Calculated properties

BLYP gives tetragonal europium diselenide in I4/mcm a ΔHf of -1.35 eV per atom.

As measured, Ni3P (I-4) has a formation enthalpy of -200.2 kJ/mol, or -0.5187 eV/atom (298 K, relative to white phosphorus). revPBE gives Ni3P in I-4 a ΔHf of -0.42 eV per atom.

In experiments on CePt (Cmcm), the formation enthalpy is -207.6 kJ/mol (298 K, high temperature calorimetry). r²SCAN+D4 gives CePt in Cmcm a ΔHf of -1.18 eV per atom.

Experiment gives YbS (Fm-3m) a formation enthalpy of -97.9 kcal/mol (298 K). r²SCAN, corrected for spin-orbit coupling predicts that rock-salt YbS in Fm-3m has a ΔHf of -2.45 eV per atom.

HSEsol gives CsLu7Se11 in Cmce a ΔHf of -2.05 eV per atom.

r²SCAN+rVV10 gives full-Heusler Ru₂TiSi a ΔHf of -0.98 eV per atom.

AM05 gives orthorhombic LaNi₁₂B₆ in Cmc2₁ a ΔHf of -0.45 eV per atom.

When SbI3 (R-3) is measured, the formation enthalpy is -100.4 kJ/mol (298 K). r²SCAN0 gives rhombohedral SbI3 in R-3 a ΔHf of -0.40 eV per atom.

In experiments on Na2Ti3O7 (P21/m), the formation enthalpy is -3481.9 kJ/mol, or -3.0073 eV/atom (monoclinic, 298 K). r2SCAN predicts that monoclinic sodium trititanate in P2₁/m has a ΔHf of -3.02 eV per atom.

In experiments on YbPO4 (I41/amd), the formation enthalpy is -1937 kJ/mol (powder, 298 K, oxide-melt drop solution calorimetry). HSEsol gives xenotime ytterbium phosphate a ΔHf of -3.13 eV per atom.

PBE gives tetragonal lutetium nickel borocarbide in I4/mmm a ΔHf of -0.49 eV per atom.

LDA gives delta′-LiAl3 in Pm-3m a ΔHf of -0.11 eV per atom.